PET-OMat-S (machine-learned potential) gives Sn2YCsO6 in P4/mmm (remark: without LO-TO splitting) a highest phonon wavenumber at q = 0 (without LO–TO splitting) of 741 1/cm.
PET-OMat-S (machine-learned potential) predicts that TiTaRuCo in Pmmm (remark: without LO-TO splitting) has a highest phonon wavenumber at q = 0 (without LO–TO splitting) of 266 1/cm.
DFT (PBEsol) gives NiZnGa$_2$ in P-3m1 (remark: without LO-TO splitting) a highest phonon wavenumber at q = 0 (without LO–TO splitting) of 290 1/cm.
PET-OMAD-S+D3(BJ) (machine-learned potential) predicts that a sheet of InTe (remark: without LO-TO splitting) has a highest phonon wavenumber at q = 0 (without LO–TO splitting) of 209 1/cm.
PET-OMAD-S (machine-learned potential) predicts that rock-salt HfN (remark: without LO-TO splitting) has a highest phonon wavenumber at q = 0 (without LO–TO splitting) of 520 1/cm.
In the lab, unstrained PbTe (Fm-3m) shows a highest zone-centre phonon of 31.69 cm⁻¹ (300 K, zone-centre TO phonon). DFT (PBEsol) predicts that rock-salt PbTe in Fm-3m ((001) in-plane biaxial strain of -1%) (remark: without LO-TO splitting) has a highest phonon wavenumber at q = 0 (without LO–TO splitting) of 56 1/cm.
SevenNet-l3i5+D3(BJ) (machine-learned potential) gives SrPbTiSnO6 in P4mm (remark: without LO-TO splitting) a highest phonon wavenumber at q = 0 (without LO–TO splitting) of 747 1/cm.
DFT (PBE) gives RbAgBr$_2$ in P-3m1 (remark: without LO-TO splitting) a highest phonon wavenumber at q = 0 (without LO–TO splitting) of 109 1/cm.
DFT (PBE) gives MgCdSSe in P3m1 (-2.4% biaxial (10-10) strain at constant perpendicular cell length) (remark: without LO-TO splitting) a highest phonon wavenumber at q = 0 (without LO–TO splitting) of 322 1/cm.
DFT (PBE) predicts that CaMg2N2 in P-3m1 (remark: without LO-TO splitting) has a highest phonon wavenumber at q = 0 (without LO–TO splitting) of 484 1/cm.
PET-MAD-S 1.6 (machine-learned potential) gives Ti2WNbO8 in Cm (remark: without LO-TO splitting) a highest phonon wavenumber at q = 0 (without LO–TO splitting) of 823 1/cm.
DFT (PBE) gives Al2GaInSc8N12 in P-1 (biaxially strained by -3% in the (001) plane) (remark: without LO-TO splitting) a highest phonon wavenumber at q = 0 (without LO–TO splitting) of 726 1/cm.
PET-OMat-S (machine-learned potential) predicts that a sheet of SnPtS4 (remark: without LO-TO splitting) has a highest phonon wavenumber at q = 0 (without LO–TO splitting) of 329 1/cm.
CHGNet 0.3.0 (machine-learned potential) gives a two-dimensional (2D) nanosheet of Bi$_2$S$_3$ (remark: without LO-TO splitting) a highest phonon wavenumber at q = 0 (without LO–TO splitting) of 199 1/cm.
In experiments on unstrained Li2O (antifluorite, Fm-3m), the highest zone-centre phonon is 520 cm⁻¹ (powder, Raman spectroscopy). PBE+D3(BJ) predicts that antifluorite Li$_2$O (+2% biaxial (111) strain at constant perpendicular cell length) (remark: without LO-TO splitting) has a highest phonon wavenumber at q = 0 (without LO–TO splitting) of 539 1/cm.
PET-OMat-S (machine-learned potential) gives YScInN$_3$ in Imm2 (remark: without LO-TO splitting) a highest phonon wavenumber at q = 0 (without LO–TO splitting) of 519 1/cm.